PBEsol run on PtGeTe [#29] finished: volume per atom = 20 Å³ per atom
r²SCAN run on Co16Zr3Lu5 [#156] finished: volume per atom = 14 Å³ per atom
r²SCANh run on SrTeO3 [#15] finished: volume per atom = 19 Å³ per atom; vs measured: volume = 18.33 Å³/atom (diffraction)
LDA run on MoU2 [#191] finished: volume per atom = 17 Å³ per atom
r²SCAN+rVV10 run on BiAgNa2 [#63] finished: volume per atom = 27 Å³ per atom
r²SCAN+rVV10 run on Nb2SnTe4 [#14] finished: volume per atom = 28 Å³ per atom
r²SCAN run on Tc3H [#167] finished: volume per atom = 11 Å³ per atom
r²SCAN run on Zn2LaSi2 [#139] finished: volume per atom = 19 Å³ per atom
HSE06 run on ordered LiZnIn0.5Ga0.5P2 [#156] finished: volume per atom = 18 Å³ per atom
r²SCANh run on Zn3Si2As6H4 [#24] finished: volume per atom = 19 Å³ per atom
PBEsol run on Ti6Sb2O [#164] finished: volume per atom = 15 Å³ per atom
r²SCAN run on Dy2Se3 [#62] finished: volume per atom = 24 Å³ per atom
r²SCAN+rVV10 run on MgSb2 [#98] finished: volume per atom = 31 Å³ per atom
r²SCAN+rVV10 run on CdZnS2 [I-42d] finished: volume per atom = 22 Å³ per atom
r²SCAN run on GeSi2N4 [R-3] finished: volume per atom = 11 Å³ per atom
HSE06 run on ordered Ba0.5Sr0.5SnGeSbAs [#77] finished: volume per atom = 31 Å³ per atom
r²SCAN run on CrV5Ta4Ge2 [#38] finished: volume per atom = 15 Å³ per atom
r²SCAN run on HfB2O5 [#141] finished: volume per atom = 11 Å³ per atom
r²SCAN run on Tc3MoTa3 [#65] finished: volume per atom = 16 Å³ per atom
r²SCAN run on In4RaSe7 [#31] finished: volume per atom = 31 Å³ per atom
r²SCANh run on Ga2InN3 [#9] finished: volume per atom = 13 Å³ per atom
r²SCAN+U run on Fe4O3F5 [Cmcm] finished: volume per atom = 11 Å³ per atom
r²SCAN+rVV10 run on Ca2Pb3Si3O11 [P-6] finished: volume per atom = 15 Å³ per atom
r²SCAN+rVV10 run on Zr(TeO3)2 [Pa-3] finished: volume per atom = 19 Å³ per atom
r²SCAN run on WFe2Zn [Fm-3m] finished: volume per atom = 13 Å³ per atom
r²SCAN+U run on Ti2O3 [#73] finished: volume per atom = 11 Å³ per atom; vs measured: Ti2O3 (R-3c): volume = 10.44 Å³/atom (diffraction)
r²SCAN+rVV10 run on Bi3Te [#164] finished: volume per atom = 34 Å³ per atom
r²SCAN+U run on CuKO2 [#71] finished: volume per atom = 17 Å³ per atom; vs measured: CuKO2 (Cmcm): volume = 17.39 Å³/atom (diffraction)
HSE06 run on AlGaTeO6 [#163] finished: volume per atom = 10 Å³ per atom
r²SCAN+rVV10 run on Na4Li2WNiAs4 [I222] finished: volume per atom = 19 Å³ per atom
r²SCAN+U run on Pt2NiMgO6 [#146] finished: volume per atom = 11 Å³ per atom
r²SCAN+rVV10 run on CuIrSb [#194] finished: volume per atom = 16 Å³ per atom